Simulation summary

Task: estimate the rev-vdW-DF2 result for Al2Se2Te (R3m).
Answer: enthalpy of formation -0.6 eV per atom

Q: What does DFT (PBE) give for InHf2C MAX phase (+3% equibiaxial strain in (0001))?
A: The lattice constant a is 3.424 Å, the lattice parameter c is 14.66 Å, the mass density is 10.79 g/cm3, the average distance from each atom to its closest neighbor is 2.523 Å, the shortest center-to-vertex distance in the C coordination polyhedron is 2.308 Å and the maximum first-shell C–neighbour separation r_max is 2.308 Å.
Experiment gives unstrained InHf2C (MAX phase, P63/mmc) a = 3.3, c = 14.73 Å. Experiment gives unstrained InHf2C (P63/mmc) a density of 11.57 g/cm³ (theoretical density from lattice parameters).

Q: What does SevenNet-l3i5 (machine-learned potential) give for monoclinic MgPtHf4 (C2/m)?
A: The atomic volume is 21 A^3/atom.

Q: What does DFT (PBEsol) give for a sheet of Sc2BiSbSe4Te2 (+2% biaxial strain in its plane)?
A: The hole effective mass (harmonic mean over directions) is 0.399 m_e, the elastic strain energy is 5.838 meV atom⁻¹ and the avg. in-plane σ_2D (tension > 0) is 1.659 N/m.

Q: What does DFT (PBEsol) give for monoclinic Zn3MgO4 (Pm)?
A: The lattice constant a is 5.193 Å, the b-axis length is 3.256 Å, the lattice parameter c is 5.609 Å, the mass density is 4.979 g/cm3, the average distance from each atom to its closest neighbor is 1.971 Å and the conventional unit cell angle β is 90.01 deg.

Q: What does DFT (PBEsol) give for trigonal Al3BiLa2O9 (P-3m1) (remark: doubtful)?
A: The hole effective mass (harmonic mean over directions) is 1.311 m_e.

Task: estimate the RPBE result for monoclinic GeC2O6 (C2).
Answer: computed E_g 4.3 eV

Task: estimate the DFT (PBEsol) result for tetragonal AlGaScN3 (I4mm) (remark: doubtful).
Answer: average high-frequency dielectric constant 9.900 and polarization-averaged long-wavelength refractive index 3.146

Task: estimate the r2SCAN meta-GGA result for tetragonal GaScP2O8 (P-4) (+2% equibiaxial strain in (001)).
Answer: CBM effective mass 0.67 m_e

Q: What does DFT-LDA give for Tl2InI3 (Cmmm) (at 3 GPa)?
A: The atomic volume is 30 A^3/atom.

Q: What does r2SCAN meta-GGA give for trigonal Ga2InAlO6 (P-3m1)?
A: The Debye temperature derived from elastic moduli is 561.4 K.

Task: estimate the SevenNet-0 (machine-learned potential) result for CsPbI3 (I4/mcm).
Answer: atomic volume 51 A^3/atom
As measured, CsPbI3 (Pnma) has a volume of 44.39 Å³/atom (293 K, diffraction).

Task: estimate the DFT (PBE) result for tetragonal MoC2 (I4/mmm).
Answer: enthalpy of formation 0.9 eV per atom

Task: estimate the r2SCAN meta-GGA result for tetragonal SnTiBa2O6 (P4/mmm) (under uniaxial strain of +2.4% in the [001] direction).
Answer: average transverse strain -0.573 %

Q: What does PET-OMAD-S (machine-learned potential) give for 4H-SiC (ε_biax = -3.6% in the (0001) plane, all other strains zero)?
A: The elastic strain energy is 52.67 meV atom⁻¹ and the average in-plane stress (tensile positive) is -24.39 GPa.

Q: What does r2SCAN+rVV10 give for SrSnSe3 (P63mc)?
A: The enthalpy of formation is -1.0 eV per atom.